Calculated properties

With GGA-PBEsol, we obtain for O₄SiSn (space group Cmmm) (+1% biaxial strain in the (010) plane, other dimensions held) an E(ε) − E(0) of 4.167 meV atom⁻¹ and an average in-plane stress (σ_xx + σ_yy)/2 (tensile > 0) of 6.993 GPa.
With MACE-MPA-0 (machine-learned potential), we obtain for CdGeMnO₄ (space group Imma) (remark: without LO-TO splitting) a highest phonon wavenumber at q = 0 (without LO–TO splitting) of 577 cm^-1.
Calculations on Ag₂AuSn (space group Pmm2) with SevenNet-0 (machine-learned potential) yield a frequency of the lowest Γ-point optical mode (negative values denote imaginary frequencies) of 29.41 cm^-1.
With GGA-PBEsol, we obtain for CdTe (cadmium telluride) (+1% uniaxial strain along [111], other dimensions held) (remark: without LO-TO splitting) a highest phonon wavenumber at q = 0 (without LO–TO splitting) of 139 cm^-1. As measured, unstrained CdTe (F-43m) has a highest zone-centre phonon of 141 cm⁻¹ (Raman scattering).